First-principles data

Compound, Symmetry, Case, Theory, Remark, Result, measured
sodium peroxide(0 1 0), No. 71, 4.8 Å film, DFT-PBEsol, -, IP 3.5 eV, -
In4B4P2SbAs5, I-42m, -, DFT-HSE06, -, calculated energy gap 0.5 eV, -
PdAg3, Pmmn, "(100) surface, 11.6 Å film", optB86b-vdW, -, workfunction 4.8 eV, -
manganese(II) nitride, -, "film with its surfaces parallel to the (101) planes, about 11 Å thick", DFT-PBEsol, not the ground state; doubtful, calculated energy gap 0.0 eV, -
beryllium telluride, No. 166, "As_Te defect, 1 in 26", PET-OMat-S+D3(BJ) (machine-learned potential), -, substitution energy E_sub 0.6 eV, -
intermetallic Sc₂Fe₃Cu, No. 194, -, DFT-PBEsol, -, net spin moment 0.7 μ_B/atom, -
zirconium tetrafluoride, No. 68, -, r2SCAN+D3(BJ)-ATM, doubtful, harmonic mean of the directional hole effective masses 3.083 m_e, -
layered LiCrO2, R-3m, "P substituting for O, 1 in 14", DFT-r2SCAN, not the ground state, total spin magnetic moment of the cell 20 μ_B; highest spin magnetic moment among all atomic sites 2.871 μ_B, -
In₂Al₅As₇ (indium aluminum arsenide), No. 8, "Sn_Al defect (site 2 of 5), 1 in 15", DFT-PBEsol, doubtful, substitution energy E_sub 1.5 eV, -
CrWCN, No. 156, "O_N defect, 1 in 9", rMS-RPBEl, "doubtful: the cells may be in different spin or electronic states, so their differences needn't come from the stated change", N(E) within ~0.4 eV of E_F 0.354 states/eV per atom; total spin magnetic moment of the cell 7.001 μ_B, -
intermetallic Ag₂Cu₇(0 0 1), No. 71, 12.5 Å film, DFT-PBEsol, doubtful, N(E) within ~0.2 eV of E_F 0.334 states/eV per atom, -
CuPdAu7, P312, -, EAM (force field), -, atomic volume 16 A^3/atom, -
intermetallic CaMg₂Au₂, No. 139, -, DFT (LDA), -, N(E) within ~0.4 eV of E_F 0.446 states/eV per atom, -
La₅RuTe₄ (lanthanum ruthenium telluride), -, "film with its surfaces parallel to the (001) planes, about 10 Å thick (on the ordered crystal's own axes)", DFT-HSE06, -, workfunction 3.3 eV, -
H4MnPO5F, P-1, "neutral H vacancy (site 4 of 4), 24-atom cell", HLE17, -, calculated width of the largest electronic gap close to E_F 2.046 eV; calculated energy gap between occupied and unoccupied states 0.786 eV, -
intermetallic CoCu₃(0 1 0), No. 12, 7.4 Å film, MEAM (force field), -, E_surf 1.5 J/m², -
RbWCl₆ (rubidium tungsten chloride), No. 166, "(112̄0) slab, 14.2 Å film", DFT-r2SCAN, -, E_surf 0.1 J/m², -
LaBrI2, P21/m, -, DFT-r2SCAN, doubtful, m_e* 4.26 m_e, -
YLu₅Al₂N₂ (yttrium lutetium aluminum nitride), No. 139, -, MACE-MPA-0 (machine-learned potential), -, ΔH_f -1.0 eV per atom, -
α′-Ag3In, Pm-3m, "Nb substituting for Ag, 1 in 24", DFT-HSE06, -, N(E) within ~0.4 eV of E_F 0.267 states/eV per atom, -
AgVF6, R-3, "neutral Ag vacancy, 32-atom cell", DFT-HSE06, -, calculated width of the largest electronic gap close to E_F 1.590 eV; calculated energy gap between occupied and unoccupied states 0.000 eV; total spin magnetic moment of the cell 1 μ_B; highest spin magnetic moment among all atomic sites 0.275 μ_B, -
V2Pt, I4/mmm, -, r2SCAN+SOC, -, N(E) within ~0.2 eV of E_F 1.151 states/eV per atom; mean Fermi speed 2.899 10⁵ m/s, -
TlBr, Cmcm, -, DFT-HSE06, -, "calculated direct gap E_g,dir 2.719 eV", TlBr (Pm-3m): smallest direct gap = 3.05 eV (optical)
intermetallic PdNiIn₄, No. 69, "Mg_In defect, 1 in 16", MS-B86bl, doubtful: it includes the strain energy of another functional's geometry, substitution energy E_sub -0.3 eV, -
TaNi2Te3, -, "Co substituting for Ni (9-fold site) in a sheet, 1 in 12", DFT-HSE06, doubtful: the result may have an error that comes from the set-up or the analysis, workfunction 4.8 eV, -
intermetallic Co₂PdAl₃(1 1 0), No. 123, 7.9 Å film, GAM, -, workfunction 4.7 eV, -
CsKPdH₂ (cesium potassium palladium hydride), No. 107, "(1 1 0) slab, 9.0 Å film", DFT-HSE06, -, EA 1.4 eV, -
ScCo₂ZnGe₂ (scandium cobalt zinc germanide), No. 164, -, DFT-PBEsol, -, bulk modulus B 133 GPa, -
V6BC3, C2/m, -, DFT-HSE06, -, N(E) within ~0.4 eV of E_F 0.326 states/eV per atom, -
Sc2ZrS3, P63/mmc, "neutral S vacancy (next to 3 Sc and 3 Zr), 36-atom cell, from the pure elements", PET-OMat-S (machine-learned potential), -, defect formation enthalpy ΔH_f 3.1 eV, -
intermetallic VCo₈, No. 139, -, MACE-MPA-0 (machine-learned potential), without LO-TO splitting, maximum zone-center phonon frequency (no LO-TO splitting) 247 cm^-1, -
In₂Ga₄Te₃Se₃, No. 8, "nanosheet, 2 layers", r2SCAN+D3(BJ), -, m_e* 0.25 m_e, -